Task: estimate the HSE12 result for C15 Co2Ti (Fd-3m) ((110)-plane biaxial strain: +1%).
Answer: atomic volume 11.7 Å³ per atom
Experimentally, unstrained Co2Ti (Fd-3m) has a volume of 12.55 Å³/atom (diffraction).

Task: estimate the DFT-PBEsol result for Ag2ZnPbTe4 (I-42m).
Answer: formation energy from the elements -0.10 eV atom⁻¹

Q: What does MACE-MPA-0+D3(BJ) (machine-learned potential) give for IrLa6O12 (R-3)?
A: The elastic stiffness coefficient c44 is 46.80 GPa, the Poisson's ratio (Voigt–Reuss–Hill average) is 0.326, the polycrystalline P-wave velocity is 5.198 km/s, the transverse sound velocity vt of the polycrystalline aggregate is 2.640 km/s and the θD from elastic constants is 350.1 K.

Q: What does DFT-r2SCAN give for Pb3Hg2SSe4 (R3m)?
A: The atomic volume is 34.3 Å³ per atom.

Task: estimate the DFT-HSE06 result for cubic HfCaF6.
Answer: ρ_calc 3.554 g cm⁻³, nearest-neighbor distance averaged over all atoms 2.036 Å, unit cell dimension a 8.534 Å and Hf-site bond length averaged over the 6 nearest neighbours 2.004 Å
In the lab, HfCaF6 (Fm-3m) shows a = 8.462 Å (ordered ReO3 type, cubic, 298 K).

Task: estimate the DFT-r2SCAN result for ZnCuAu (P3m1).
Answer: atomic volume 14.2 Å³ per atom

Q: What does r2SCAN0 give for Cd3MgTe4 (R3m)?
A: The calculated smallest direct gap is 2.770 eV.

Q: What does DFT (LDA) give for Ba2GeTe4 (P2_1/m)?
A: The atomic volume is 35.1 Å³ per atom.

Q: What does DFT-PBEsol give for Ag2NaTlSe2 (P-3m1)?
A: The arithmetic mean of the Voigt and Reuss shear moduli is 15.09 GPa, the E_Hill is 39.94 GPa, the elastic stiffness coefficient c11 is 91.42 GPa, the elastic stiffness coefficient c12 is 57.23 GPa, the elastic stiffness coefficient c13 is 23.36 GPa and the elastic stiffness coefficient c33 is 29.49 GPa.

Task: estimate the DFT-HSE06 result for Cu3AgNi (Imm2).
Answer: lowest zone-center optical phonon frequency (negative if imaginary) 98.33 cm⁻¹

Task: estimate the PET-OMAD-S (machine-learned potential) result for Cu3Li5 (P4/mmm).
Answer: elastic stiffness coefficient c44 17.25 GPa, Poisson's ratio (Voigt–Reuss–Hill average) 0.327, polycrystalline P-wave velocity 3.962 km/s, transverse sound velocity vt of the polycrystalline aggregate 2.010 km/s and θD from elastic constants 280.2 K

Q: What does PET-OMat-S (machine-learned potential) give for Ba4AsI5 (C2/m)?
A: The incompressibility is 10 GPa.